Calculated properties

Calculations on TiCuB [P-3m1] (+1.5% biaxial strain in the (0001) plane) with r2SCAN meta-GGA yield a unit-cell edge length a of 3.031 Å, a length of lattice vector c of 8.886 Å, a calculated density of 5.744 g/cc, an average distance from each atom to its closest neighbor of 2.183 Å, a shortest B nearest-neighbour distance of 1.750 Å and a maximum first-shell bond length around boron of 1.750 Å. With DFT (PBEsol), we obtain for Ag2Cu4Ni3Sn3 [P3m1] a unit-cell edge length a of 4.310 Å, a length of lattice vector c of 10.66 Å, a calculated density of 9.706 g/cc and an average distance from each atom to its closest neighbor of 2.555 Å. With r2SCAN meta-GGA, we obtain for ZnRhSi₂ [#129] a unit-cell edge length a of 3.560 Å, a length of lattice vector c of 9.162 Å, a calculated density of 6.420 g/cc and an average distance from each atom to its closest neighbor of 2.445 Å. Calculations on Ta₂TiNb₁₂ [#87] (-0.75% strain applied along the [001] axis) with r2SCAN meta-GGA yield a unit-cell edge length a of 7.391 Å, a length of lattice vector c of 9.834 Å, a calculated density of 9.426 g/cc, an average distance from each atom to its closest neighbor of 2.824 Å, a shortest Ta nearest-neighbour distance of 2.867 Å and a maximum first-shell bond length around tantalum of 2.885 Å. Calculations on 1T-palladium diselenide with r2SCAN meta-GGA yield a unit-cell edge length a of 3.758 Å, a length of lattice vector c of 5.032 Å, a calculated density of 7.133 g/cc, an average distance from each atom to its closest neighbor of 2.527 Å, a shortest Se nearest-neighbour distance of 2.527 Å and a maximum first-shell bond length around selenium of 2.527 Å. Experimentally, PdSe2 (distorted pyrite-type orthorhombic, Pbca) has a density of 6.77 g/cm³. With DFT (PBEsol), we obtain for CoNi3 [P4/nmm] a unit-cell edge length a of 2.447 Å, a length of lattice vector c of 13.87 Å, a calculated density of 9.395 g/cc and an average distance from each atom to its closest neighbor of 2.445 Å. Calculations on Ta2Mo2CN3 [P3m1] (-1% uniaxial strain along [0001]) with r2SCAN meta-GGA yield a unit-cell edge length a of 2.917 Å, a length of lattice vector c of 11.42 Å, a calculated density of 11.99 g/cc, an average distance from each atom to its closest neighbor of 2.191 Å, a shortest C nearest-neighbour distance of 2.173 Å and a maximum first-shell bond length around carbon of 2.229 Å. With DFT (PBEsol), we obtain for C38-type manganese aluminum germanide a unit-cell edge length a of 3.848 Å, a length of lattice vector c of 5.827 Å, a calculated density of 5.949 g/cc, an average distance from each atom to its closest neighbor of 2.506 Å, a shortest Ge nearest-neighbour distance of 2.500 Å and a maximum first-shell bond length around germanium of 2.723 Å. Measurements on it find a = 3.914, c = 5.933 Å (diffraction) and a density of 5.65 g/cm³ (tetragonal).